Simulation summary

tetragonal magnesium cadmium zinc oxide (Mg2CdZnO4) (#115) (pressure: 4 GPa) was studied in DFT (PBEsol), where its V/N equals 12 Å3/atom.

Within SevenNet-0 (machine-learned potential), Sc2HfTe4 (Cmmm) is found to have a V/N of 28 Å3/atom.

Within HISS, triclinic Ag2Hg2Sc2TeS5 (#1) is found to have a V/N of 26 Å3/atom.

trigonal SrBaNI (#164) was studied in DFT (PBEsol), where its V/N equals 28 Å3/atom.

Within DFT (LDA), trigonal PbHgSSe (#156) is found to have a V/N of 27 Å3/atom.

tetragonal LiCuInAlS4 (#82) was studied in hybrid DFT (HSE06), where its V/N equals 21 Å3/atom.

hexagonal barium calcium sulfide (BaCaS2) (#194) was studied in HISS, where its V/N equals 27 Å3/atom.

Experiment gives MoTe2 (P63/mmc) a volume of 24.96 Å³/atom (diffraction). 2H-MoTe2 was studied in rVV10, where its V/N equals 27 Å3/atom.